Simulation summary

[HSE06] Li2AuCu3 (space group P4/mmm), on the lattice of Pd2AuCu3 (remark: without LO-TO splitting): highest zone-center phonon frequency = 371 cm-1
[PBEsol] Hg3S2Te (space group P63mc): elastic constant C44 = 11.27 GPa, Poisson's ratio (Hill average) = 0.378, longitudinal speed of sound in a polycrystal = 2.984 km/s, transverse speed of sound in a polycrystal = 1.324 km/s, elastic Debye temperature = 146.0 K
[r²SCAN] As3Ge2PSn2 (space group #5): lowest optical phonon at the zone centre (negative if imaginary) = 40.53 cm⁻¹
[PET-MAD-S 1.6 (machine-learned potential)] AlAsIn3N2P (space group #1), -3% uniaxial strain along [001]: volume = 18.7 Å³/atom
[LDA] KLi2F3 (space group Immm): theoretical band gap = 6.90 eV
[PBE0] zinc blende aluminum nitride: theoretical smallest direct gap = 6.524 eV; vs observed: AlN (F-43m): smallest direct gap 5.93 eV (film, spectroscopic ellipsometry)
[PBEsol] Ag2EuZn2 (space group #139), on the lattice of CaAg2Zn2: net magnetic moment = 1.42 μB/atom
[GFN1-xTB (tight binding)] Mo3S5Se (space group #146) (remark: doubtful: it relaxed to a cell whose proportions differ from the given one's by over 8%): bulk modulus = 48 GPa
[revPBE0] magnesium metasilicate post-perovskite (space group #63): theoretical band gap = 7.74 eV; vs observed: MgSiO3 (enstatite, Pbca): band gap 8.8 eV (300 K, normal-incidence specular reflectance)
[BEEF-vdW] MoS2Se2Sn (space group #187) (remark: doubtful: it relaxed to a cell whose proportions differ from the given one's by over 8%): lowest optical phonon at the zone centre (negative if imaginary) = 16.01 cm⁻¹
[HISS] MgO2Zn (space group #21), on the lattice of CdZnO2: theoretical smallest direct gap = 3.953 eV; vs observed: MgO2Zn (alloy, P63mc): band gap 4.5 eV (film)
[PBEsol] Zn2STe (space group P3m1), +2.4% biaxial strain in the (11-20) plane: lowest optical phonon at the zone centre (negative if imaginary) = 28.68 cm⁻¹
[r2SCAN+D3(BJ)] BaCu2GeS3Se (space group #1), -2% biaxial strain in the (100) plane: theoretical smallest direct gap = 0.718 eV
[PBE0] Ta2S5 (space group C2/c): theoretical band gap = 1.61 eV
[vdW-DF2] CdHgTe2 (space group #160): lowest optical phonon at the zone centre (negative if imaginary) = 15.32 cm⁻¹
[LDA] strontium hexafluorogermanate (space group #148): mean electron effective mass = 0.65 m_e